First-principles data

compound  space group  case  functional  remark  result  lab value
MgZnO2  P3m1  -  r2SCAN meta-GGA  -  calculated width of the largest electronic gap close to E_F 2.032 eV; calculated energy gap between occupied and unoccupied states 2.032 eV  Mg0.5Zn0.5O (alloy): band gap 4.5 eV (film)
Ruddlesden–Popper Sr3Ti2O7  I4/mmm  -  HSE06 hybrid DFT  -  calculated width of the largest electronic gap close to E_F 3.352 eV; calculated energy gap between occupied and unoccupied states 3.352 eV  band gap 3.44 eV (powder, 295 K, diffuse reflectance)
wurtzite AlN  P63mc  -  PBE0@PBE  -  calculated width of the largest electronic gap close to E_F 6.263 eV; calculated energy gap between occupied and unoccupied states 6.263 eV  band gap 6.2 eV (2H, 300 K)
ordered PbZr0.5Ti0.5O3  P4mm  -  DFT (PBEsol)  -  calculated width of the largest electronic gap close to E_F 2.405 eV; calculated energy gap between occupied and unoccupied states 2.405 eV  -
ordered Sc0.5Al0.5N  C2/m  S dopant on a N site (next to 3 Al and 3 Sc), substitution level 1/24  DFT (PBE)  -  calculated width of the largest electronic gap close to E_F 0.794 eV; calculated energy gap between occupied and unoccupied states 0.000 eV  -
lanthanum copper oxysulfide  P4/nmm  (001) biaxial strain, ε_∥ = +1%  DFT (PBEsol)  -  calculated width of the largest electronic gap close to E_F 1.544 eV; calculated energy gap between occupied and unoccupied states 1.544 eV  unstrained LaCuOS (ZrCuSiAs type, P4/nmm): band gap 3.1 eV
InGa3Al2N6  Cm  Mn dopant on an Al site (site 1 of 2), 16.7% Mn doping  HSE06 hybrid DFT  doubtful  calculated width of the largest electronic gap close to E_F 1.592 eV  -
ordered Hf0.5Ti0.5O2  Pmc21  In dopant on a Ti site, substitution level 1/4  revTPSS  -  calculated width of the largest electronic gap close to E_F 3.355 eV; calculated energy gap between occupied and unoccupied states 0.164 eV  Hf0.5Ti0.5O2 (orthorhombic, Pbcn): optical gap 3.42 eV (film, annealed, indirect allowed transition, XPS Hf:Ti 0.38:0.62, optical absorption)
cubic SrTiO3  Pm-3m  Rb substituting for Sr, 1 in 8  DFT (PBEsol)  -  calculated width of the largest electronic gap close to E_F 1.860 eV; calculated energy gap between occupied and unoccupied states 0.000 eV  undoped SrTiO3 (cubic perovskite, Pm-3m): band gap 3.2 eV
tetragonal LaVO4  I41/amd  -  DFT (PBE)  -  calculated width of the largest electronic gap close to E_F 3.004 eV; calculated energy gap between occupied and unoccupied states 3.004 eV  LaVO4 (monoclinic monazite, P21/c): band gap 3.4 eV (powder, 300 K, diffuse reflectance)
Cs2PtCl3F3  Fmm2  neutral Cl vacancy defect (site 2 of 2), 36-atom supercell  PBE0  -  calculated width of the largest electronic gap close to E_F 3.805 eV; calculated energy gap between occupied and unoccupied states 3.805 eV; net spin magnetization integrated over the cell 1 μ_B; maximum local spin moment 0.617 μ_B  -
pyrite-type zinc diselenide  -  neutral Se vacancy defect, 24-atom supercell  PBE0  -  calculated width of the largest electronic gap close to E_F 2.382 eV; calculated energy gap between occupied and unoccupied states 2.382 eV  -
2H-carborundum  P63mc  P dopant on a Si site, -0.75% biaxial strain in the (0001) plane, 1/18 doping  GFN1-xTB (tight binding)  -  calculated width of the largest electronic gap close to E_F 2.258 eV; calculated energy gap between occupied and unoccupied states 0.000 eV  undoped SiC (2H, P63mc): band gap 3.35 eV (indirect)
2H-SnS2  P-3m1  neutral S interstitial, under +1% of biaxial strain in the (0001) plane, 27-atom cell  r²SCAN+D3(BJ)  -  calculated width of the largest electronic gap close to E_F 0.740 eV; calculated energy gap between occupied and unoccupied states 0.740 eV  undoped SnS2 (P-3m1): band gap 2.34 eV (indirect absorption edge at 5-300 K)
Cd2SeTe  P3m1  -  r2SCAN meta-GGA  -  calculated width of the largest electronic gap close to E_F 0.709 eV; calculated energy gap between occupied and unoccupied states 0.709 eV  -
MoSTe  -  sheet  HSE06 hybrid DFT  -  calculated width of the largest electronic gap close to E_F 1.552 eV; calculated energy gap between occupied and unoccupied states 1.552 eV  -